First-principles data

Formula	Symmetry	System	Method	Remark	Result	measured
rhombohedral CuCo3WTa	R3m	-	EAM (force field)	-	incompressibility 200 GPa	-
Ga4Al2P5Sb	Cm	-0.8% biaxial strain in the (010) plane	vdW-DF-C09	-	mh* (harmonic average over directions) 0.207 mₑ	-
MoSSe	P-3m1	-	PBE+D3(BJ)	-	calculated Eg 0.6 eV	MoSSe (Janus 1H monolayer, P3m1): optical gap 1.75 eV (monolayer, 77 K, photoluminescence)
cubic W2MnSi	Fm-3m	-	MACE-MPA-0 (machine-learned potential)	not the ground state	E_form 0.1 eV atom⁻¹	-
trigonal Zn2CdMgO4	P3m1	-	DFT (PBEsol)	-	lattice parameter a 3.316 angstrom; cell length c 10.82 angstrom; calculated density 5.343 g/cm³; avg. NN distance rNN 1.991 angstrom; shortest Cd–neighbor distance in the first coordination shell 2.145 angstrom; longest Cd–X distance (X = first-shell neighbor) 2.215 angstrom	-
trigonal Al3CuIr	P3m1	on the lattice of CoCuAl3	DFT (PBEsol)	-	calculated Eg 0.0 eV	-
monoclinic Cd4SSe2Te	Pm	+0.75% uniaxial strain along [010]	HSE06@PBE	-	calculated Eg 1.0 eV	-
trigonal InGa2N3	P-3m1	+1% uniaxial strain along [11-20]	WC	doubtful: the gap is so narrow that the bands may be crossed or inverted	calculated Eg 0.1 eV	-
CsCl-type MnNi	-	-	RPBE	-	volume per atom 13 Å^3/atom	volume 13.23 Å³/atom (diffraction)
stannite copper zinc tin selenide	-	+1.5% biaxial strain in the (001) plane	DFT (PBE)	-	lattice parameter a 5.851 angstrom; cell length c 11.30 angstrom; calculated density 5.382 g/cm³; avg. NN distance rNN 2.473 angstrom; shortest Zn–neighbor distance in the first coordination shell 2.518 angstrom; longest Zn–X distance (X = first-shell neighbor) 2.518 angstrom	unstrained Cu2ZnSnSe4 (stannite, I-42m): a = 5.688, c = 11.341 Å (300 K), density 5.67 g/cm³ (298 K)
monoclinic Co2PtPdO4	P2/m	+2.25% biaxial strain in the (010) plane	PET-MAD-S 1.6 (machine-learned potential)	-	volume per atom 11 Å^3/atom	-
hexagonal Ta3C2Si	P6_3/mmc	-1% biaxial strain in the (0001) plane	PET-OMat-S (machine-learned potential)	-	total energy per atom referenced to zero strain 3.086 meV per atom; average in-plane stress (σxx + σyy)/2 (tensile > 0) -3.921 GPa	-